Simulation summary

vdW-DF2 gives the (101) surface of Pt5Zn4Ga (P4/mmm) (8.4 Å film) (remark: doubtful: it includes the strain energy of another functional's geometry) a surface formation energy of 0.59 J/m2.

r2SCAN meta-GGA gives Pt4Ca4Si3Ge (R3) an aggregate shear-wave velocity V_S of 1.661 km/s and a θ_D^el of 201.0 K.

HSE06 hybrid DFT gives W substituting for In in AgInTe2 (I-42d) (1 in 8) a calculated widest band gap in the vicinity of the Fermi level of 0.349 eV, a calculated occupied-unoccupied gap of 0.349 eV, a net spin magnetisation per cell of 1 Bohr magnetons and a maximum local spin moment of 0.731 Bohr magnetons. Experimentally, undoped AgInTe2 (I-42d) has a band gap of 0.96 eV.

r2SCAN meta-GGA predicts that the PtZrSi2 (001) surface (Cmcm) (9.8 Å thick layer) has an avg. NN distance r_NN of 2.471 angstrom, a slab thickness between the outermost nuclei of 8.037 angstrom and a smallest interatomic separation of 2.336 angstrom.